trigonal InGa2As2Sb [P3m1] was studied in DFT-PBE, where its shear modulus (Hill average) equals 28.18 GPa, its Young's modulus (Hill average) equals 70.73 GPa, its elastic constant C11 equals 87.64 GPa, its elastic constant C12 equals 28.05 GPa, its elastic constant C13 equals 24.59 GPa and its elastic constant C33 equals 104.3 GPa. the rhombohedral Y2ScGaN4 (11-20) surface [R3m] (film 4.9 angstroms in thickness) was studied in DFT-PBEsol, where its ionization potential equals 3.43 eV. Measurements on CsF (Fm-3m) find a volume of 27.11 Å³/atom (diffraction). rock-salt CsF [Fm-3m] was studied in DFT-PBE, where its volume equals 28.6 Å³ per atom. the orthorhombic Li2Ga (010) surface [Cmcm] (film 14.0 angstroms in thickness) was studied in DFT (LDA), where its work function equals 3.68 eV. A B-on-C substitution in trigonal HfMoC [P3m1] (1 of 9 replaced) was studied in DFT-PBE, where its density of states within about 0.4 eV of the Fermi level equals 0.657 states/eV per atom. Within revPBE, tetragonal Si2GeC [P-4m2] (remark: doubtful: the cell and its end members may not have kept one structure) is found to have an energy of mixing from SiGe and SiC in the F-43m structure of 437.8 meV/atom. Within DFT-r2SCAN, a Zn-on-Sc substitution in a sheet of BiScSTe2 (25% Zn-doped) is found to have a height between the outermost atoms of 6.947 Å, a mean distance from the doped site to its 6 nearest neighbours of 3.231 Å and a change in area per atom of 0.000 %. The (001) surface of SnOS [P213] (8.6 Å film) was studied in DFT-PBEsol, where its ionization potential equals 6.01 eV. The (010) surface of HfTiSi4 [Amm2] (7.2 Å film) was studied in DFT-PBEsol, where its surface energy equals 2.16 J/m². tetragonal InGa2Bi3 [I-4m2] was studied in DFT-PBE, where its lattice constant a equals 4.647 Å, its lattice constant c equals 19.79 Å, its density equals 6.846 g/cm³, its mean distance to the nearest neighbour equals 2.828 Å and its shortest distance between two atoms equals 2.806 Å. Within DFT-PBEsol, the orthorhombic CoMnCTe (100) surface [Pmn21] (film 8.8 angstroms in thickness) is found to have a net moment of 0.26 μB per atom. Within WC, a neutral As-on-In antisite in CuPt-ordered InGaAs2 [R3m] (28-atom cell) is found to have a calculated gap between filled and empty levels of 0.000 eV. The (111) surface of FeCo3 [Pm-3m] (6.0 Å film) was studied in DFT (LDA), where its net moment equals 1.86 μB per atom. orthorhombic LuAlTa2O8 [Immm] was studied in DFT-PBEsol, where its energy of formation equals -3.09 eV per atom. Within DFT-PBE, the orthorhombic Cu3Sn (100) surface [Pmmn] (film 6.5 angstroms in thickness) is found to have a work function of 4.56 eV. Within DFT-PBEsol, a neutral Mn vacancy in rhombohedral CdMnS2 [R3m] (supercell of 28 atoms) is found to have a mean outward shift of the defect site's first shell of neighbours of 0.148 Å and a largest shift of a host atom of 0.256 Å. Within MACE-MPA-0 (machine-learned potential), neutral interstitial O in rhombohedral LaYSc2O6 [R3] (vs. pure elements, 30 atoms/cell) is found to have a defect formation energy of 0.39 eV. A two-dimensional (2D) nanosheet of monoclinic ZrPtS2Se2 [Pm] (2 ML) was studied in r²SCAN+D3(BJ) (remark: doubtful), where its ionization potential equals 5.49 eV. Experiment gives SnSSe (alloy, P-3m1) a band gap of 1.59 eV (nanostructure, diffuse reflectance). A two-dimensional (2D) nanosheet of Janus SnSSe (4 ML) was studied in PBE+D3(BJ), where its calculated band gap equals 0.46 eV. Within PET-OMat-S (machine-learned potential), the trigonal Ga2NAs (11-20) surface [P3m1] (film 7.3 angstroms in thickness) is found to have a surface energy of 0.02 J/m². triclinic Ga4Al2As3P3 [P1] was studied in DFT-r2SCAN, where its mean distance from As to its 4 nearest neighbours equals 2.444 Å. the trigonal KAgBr2 (10-10) surface [P-3m1] (film 7.3 angstroms in thickness) was studied in PW91, where its ionization potential equals 5.52 eV. Experiment gives the (110) surface of Fe (Im-3m) a work function of 5 eV (single crystal, (110) face). Within DFT (LDA), the bcc Fe (110) surface (film 17.7 angstroms in thickness) is found to have a work function of 4.91 eV. A neutral O vacancy (site 3 of 3) in trigonal Mg4H2O5 [P-3m1] (supercell of 44 atoms) was studied in PBE+D3(BJ), where its mean outward shift of the defect site's first shell of neighbours equals 0.011 Å and its largest shift of a host atom equals 0.014 Å.